Computed values

revPBE run on ZnF2 (Fm-3m) finished: E_form = -2.03 eV atom⁻¹; vs measured: ZnF2 (P42/mnm): formation enthalpy -764.4 kJ/mol (298 K, fluorine bomb calorimetry)
PET-OMat-S (machine-learned potential) run on KZn2Al2 (I4/mmm) (remark: doubtful: it relaxed to a cell whose proportions differ from the given one's by over 8%) finished: E_form = 0.10 eV atom⁻¹
HSE06@PBE run on TlPt₂S₃ (P-3m1), (0001) plane strained biaxially by +0.75% finished: theoretical bandgap energy = 1.64 eV
GGA-PBEsol run on CrO (P4₂/mmc), (001) plane strained biaxially by +0.8% finished: theoretical bandgap energy = 0.33 eV
r²SCAN run on In8P7As (Cm) finished: theoretical smallest valence-to-conduction band gap at the same k-point = 0.901 eV
PET-OMat-S (machine-learned potential) run on Be₃Cd₃S₅Te (P3m1) finished: E_form = -0.60 eV atom⁻¹
rev-vdW-DF2 run on NiMnP₂S₆ (C2) finished: a = 5.884 Å, b lattice parameter = 10.20 Å, c = 6.614 Å, mass density = 3.220 g/cm3, average nearest-neighbor distance = 2.135 Å, conventional unit cell angle β = 107.0 °
GGA-PBEsol run on BiSbTe₃ (R3m) (remark: doubtful: the k-mesh, or the interpolation on it, may be too coarse) finished: density of states within about 0.2 eV of the Fermi energy = 0.471 states/eV per atom
GGA-PBEsol run on TiZr₅N₆ (C2/m), uniaxial strain ∥ [001]: +1.5% finished: V/N = 11.5 A^3/atom
GGA-PBEsol run on GeSi3O8 (P-4m2) finished: E_form = -2.50 eV atom⁻¹
GGA-PBE run on Ga₉Co₃Y₂ (Cmcm) finished: V/N = 15.9 A^3/atom
LDA (VWN) run on 4H hexagonal Ag finished: density of states within about 0.2 eV of the Fermi energy = 0.280 states/eV per atom, average vF = 13.52 10⁵ m/s
GGA-PBE run on CuSr₂O₃ (Immm), (001) plane strained biaxially by -0.8% finished: a = 3.524 Å, b lattice parameter = 3.946 Å, c = 12.77 Å, mass density = 5.365 g/cm3, average nearest-neighbor distance = 2.161 Å, distance from copper to the closest atom in its first coordination shell = 1.973 Å; vs measured: CuSr2O3 (Immm): a = 3.503, b = 3.916, c = 12.716 Å (diffraction, on the paper's own axes)
GGA-PBE run on GaAlN2 (Pmn21) finished: hole effective mass (harmonic mean over directions) = 0.605 m₀
GGA-PBEsol run on CdNi2O4 (Fd-3m), -0.75% biaxial strain in the (110) plane finished: magnetic moment = 0.28 Bohr magnetons per atom
HSE06@PBE run on SnZrPb₂O₆ (Amm2), (001) plane strained biaxially by -1% finished: theoretical bandgap energy = 3.42 eV
MACE-MPA-0 (machine-learned potential) run on NiBiSc₂O₆ (R3) finished: V/N = 12.5 A^3/atom
PBE0@PBE run on SiZrO₄ (Cmmm), pressurized to 3 GPa finished: theoretical smallest valence-to-conduction band gap at the same k-point = 4.220 eV
GGA-PBE run on GaLiSTe (Pm) (remark: doubtful: the cell's symmetry or starting geometry may have kept it from a lower structure) finished: mean Li-site bond distance (CN = 4) = 2.530 Å
GGA-PBEsol run on orthorhombic ScLaO₃, uniaxial strain ∥ [001]: -1.5% finished: V/N = 13.0 A^3/atom; vs measured: unstrained ScLaO3 (Pnma): volume 13.31 Å³/atom (diffraction)
GGA-PBEsol run on ferroelectric LiNbO3 (R3c), +3% biaxial strain in the (11-20) plane, other dimensions held finished: average nearest-neighbor distance = 1.926 Å, distance from niobium to the closest atom in its first coordination shell = 1.870 Å, longest Nb–X distance (X = first-shell neighbor) = 2.202 Å
GGA-PBEsol run on InAlP₂ (P4/mmm) finished: V/N = 18.3 A^3/atom
LDA run on Na2PdC2 (P-3m1), +2.4% biaxial strain in the (0001) plane (remark: doubtful) finished: total (electronic + ionic) dielectric constant = 13.1
GGA-PBEsol run on L21 Co₂MnSi, pressurized to 5 GPa finished: magnetic moment = 1.25 Bohr magnetons per atom; vs measured: Co2MnSi (L2_1 full Heusler, Fm-3m) at ambient pressure: saturation moment per atom 1.275 μB